| crystal | space group | case | lab value | theory | volume [Å³/atom] |
|---|---|---|---|---|---|
| SnLi2GeSe3S | Cm | - | - | SevenNet-0 (machine-learned potential) | 24.6 |
| BaGeTe2 | R-3m | - | - | PET-MAD-S 1.6 (machine-learned potential) | 34.9 |
| TaAlCa2O6 | R-3 | - | - | PBEsol | 11.1 |
| rock-salt SrO | Fm-3m | -1.6% uniaxial strain along [111] | unstrained SrO (Fm-3m): volume = 17.19 Å³/atom (298 K, diffraction) | r2SCAN+D4 | 16.9 |
| PtMoTiHf | I4/mmm | - | - | HSE06 | 16.8 |
| Sc3RhZn2 | P4/mmm | - | - | SG4 | 17.5 |
| Ge4Si3C | Pm | - | - | PET-OMat-S (machine-learned potential) | 19.0 |
| TaNb2Bi3 | I41md | - | - | PBEsol | 22.4 |